crystal, space group, system, theory, volume [A^3/atom], measured
Pb2Se3Sn, "P-3m1, no. 164", -, DFT-PBEsol, 27.6, -
TaAgAl2, I4/mmm, -, PET-OMat-S (machine-learned potential), 16.8, -
alpha-Ga2O3, R-3c, at 1.5 GPa, GFN1-xTB (tight binding), 10.3, "Ga2O3 (C2/m) at ambient pressure: volume 10.44 Å³/atom (273 K, diffraction)"
rhombohedral Sb, R-3m, -2.4% biaxial strain in the (0001) plane, DFT-PBEsol, 29.2, unstrained Sb (R-3m): volume 30.14 Å³/atom (diffraction)
Na2Te4Zn3, "P-43m, no. 215", -0.5% isotropic strain within the (111) plane, MACE-MPA-0 (machine-learned potential), 31.3, -
NbSe4V, "P21/c, no. 14", spin polarization neglected, DFT-PBEsol, 19.8, -
simple cubic Ge, -, -, GFN1-xTB (tight binding), 19.8, "Ge (Fd-3m): volume 22.64 Å³/atom (298 K, diffraction)"
N2TaTi, "P3m1, no. 156", -, DFT-r2SCAN, 12.5, -
NbO4Ti, "I-4m2, no. 119", +1.6% isotropic strain within the (001) plane, DFT-PBE, 12.7, -
Nb2O10TaV, "Pm, no. 6", -, CHGNet 0.3.0 (machine-learned potential), 14.0, -
α′-CoFe, -, -, CHGNet 0.3.0 (machine-learned potential), 11.4, volume 11.66 Å³/atom (diffraction)
ordered W0.5Mo0.5O3, "P4/mmm, no. 123", at 15 GPa, SevenNet-l3i5 (machine-learned potential), 13.5, -
Ba2IrLaO6, "Fm-3m, no. 225", -, DFT-PBE, 16.2, -
Cs2S, "Fm-3m, no. 225", -, DFT-PBE, 46.4, Cs2S (Pnma): volume 39.93 Å³/atom (diffraction)
Fe2O3, "R-3c, no. 167", under uniaxial strain of -1% in the [0001] direction, rigid-ion Morse (force field), 9.5, unstrained Fe2O3 (R-3c): volume 10.06 Å³/atom (diffraction)
NiPtSi, "F-43m, no. 216", -, DFT-PBEsol, 14.3, -
FeB-type SiTi, -, -, BLYP, 15.7, -
AsTa, "I41md, no. 109", -3% isotropic strain within the (110) plane, DFT-PBEsol, 16.3, -
Ge2NiPd, "Pmn21, no. 31", under uniaxial strain of +1% in the [100] direction, DFT-PBE, 15.5, -
InGa2AlSb2As2, Cm, at 1 GPa, PET-MAD-S 1.6 (machine-learned potential), 26.8, -
Ga2GeMgN4, "I-4, no. 82", +1.5% isotropic strain within the (001) plane, DFT-PBEsol, 11.7, -
ordered Hf0.5Zr0.5O2, "I41/a, no. 88", +1.5% isotropic strain within the (001) plane, DFT-PBE, 11.7, -
zinc-blende AlSb, -, +1.2% isotropic strain within the (111) plane, DFT-PBEsol, 29.8, unstrained AlSb (F-43m): volume 28.86 Å³/atom (diffraction)
Zr2MnCoSe2, R3m, -3% biaxial strain in the (0001) plane, DFT-PBE, 16.4, -
Ge4Ni2PdRu, "Pm, no. 6", +1.5% isotropic strain within the (001) plane, DFT-PBEsol, 14.4, -
Ir2NbO8Ru, "Cmm2, no. 35", +1% isotropic strain within the (001) plane, DFT-PBEsol, 11.0, -
BaCa2Bi2, Cmc21, -, DFT-PBEsol, 36.3, -
HfTiO4, Cm, -, DFT-PBEsol, 13.2, -
ordered W0.25Mo0.75, "P2/m, no. 10", under uniaxial strain of -1.2% in the [001] direction, SevenNet-l3i5 (machine-learned potential), 16.0, -
δ′-NNb, "P63/mmc, no. 194", -, DFT-PBEsol, 10.4, volume 10.55 Å³/atom (diffraction)
W4SSe7, P3m1, -, rev-vdW-DF2, 20.3, -
AlFe2LaO6, "R3, no. 146", -, PET-OMat-S (machine-learned potential), 11.5, -